formula  space group  system  theory  remark  result  measured
chalcopyrite MgSiP2  I-42d  -  optB88-vdW  -  volume 21.1 A^3/atom  volume 20.65 Å³/atom (diffraction)
As2O3  Fdd2  sheet, 1 layer  PBE+D3(BJ)  -  formation energy per atom -1.14 eV atom⁻¹  -
15R-SiC  -  neutral C vacancy (VC) (site 1 of 5), 40-atom cell, C-rich growth conditions  SevenNet-0 (machine-learned potential)  -  formation enthalpy 3.05 eV  -
Rh3CuPd2  P-62m  -  PBE  -  volume 14.3 A^3/atom  -
BeZn3O4  I-42m  -  HSE06@PBE  -  calculated maximum bandgap in the neighbourhood of the Fermi energy 3.461 eV; calculated occupied-unoccupied gap 3.461 eV  -
Y2ScAlN4  R3m  -  PBE  -  wavenumber of the lowest-lying optical phonon at the Brillouin zone centre (negative if imaginary) 111.3 cm-1  -
Mg2Cd2HgSSe4  Pm  -  PBEsol  -  mean Cd–neighbor distance (4 nearest neighbors) 2.615 Å; mean Mg–neighbor distance (4 nearest neighbors) 2.548 Å  -
Ba2SrCaTi4O12  I4/mmm  -  vdW-DF-cx  doubtful  hole conductivity effective mass (directional harmonic mean) 1.116 mₑ  -
Si2CGe  P-4m2  Bi substituting for Ge (BiGe), dopant: Bi, 25%  LDA  -  density of states within about 0.4 eV of the Fermi energy 0.222 states/eV per atom  -
InI  Cmcm  -  PBE  -  calculated electronic band gap 1.26 eV  -
ZrNbC2  R-3m  Sc substituting for Zr (ScZr), dopant: Sc, 25%  PBE  -  density of states within about 0.4 eV of the Fermi energy 0.300 states/eV per atom  -
gamma-CuBr  -  -  PBEsol  -  unit cell dimension a 5.611 Å; theoretical density 5.392 g/cm^3; mean nearest-neighbor separation 2.430 Å; shortest interatomic distance 2.430 Å  a = 5.68 Å (cubic), density 5.17 g/cm³ (zincblende)